Calculated properties

* tetragonal GaScY2N [P4/mmm]: PET-MAD-S 1.6 (machine-learned potential) heat of formation -1.20 eV/atom
* trigonal Zn3Hg2MgSe6 [P3m1]: optPBE-vdW heat of formation -0.59 eV/atom
* orthorhombic Sn2SeS [Pmc21]: LDA calculated band-gap energy 0.47 eV
* tetragonal Au4TiSc3 [P4/mmm]: SOGGA DOS within ~0.2 eV of EF 0.862 states/eV per atom, spin polarisation near the Fermi level 10.92 %, maximum local spin moment 0.727 μB
* tetragonal SnCu2Ni [P4/mmm]: LDA lowest zone-centre optic mode frequency (negative when imaginary) 126.6 cm^-1
* Cu3Au-type NiPt3: r2SCAN atomic volume 14.3 A^3/atom
* cubic GaPt6Sb [Fm-3m]: r2SCAN theoretical density 17.95 g/cm3, avg. NN distance rNN 2.814 Å, a-axis length 7.958 Å, average Ga-site bond length (12 nearest neighbors) 2.814 Å
* HfNi6Ge [P-6m2]: PBEsol atomic volume 11.7 A^3/atom
* tetragonal Cu2ScLuO2Se2 [P4mm]: PBEsol+U+D3(BJ)-ATM atomic volume 14.5 A^3/atom
* tetragonal SnSrNa2Te4 [I-42m]: PBEsol (remark: doubtful: the gap is so narrow that the bands may be inverted) average electron effective mass 0.29 m_0
* GaAl3N4 [R3m]: r²SCAN+D3(BJ) calculated lowest direct bandgap 3.689 eV [experiment: Al0.75Ga0.25N (alloy, wurtzite, P63mc): band gap = 5.25 eV (film, 300 K, deep-UV photoluminescence)]
* orthorhombic AlZn2Au3 [Cmmm]: r²SCAN+SOC atomic volume 15.6 A^3/atom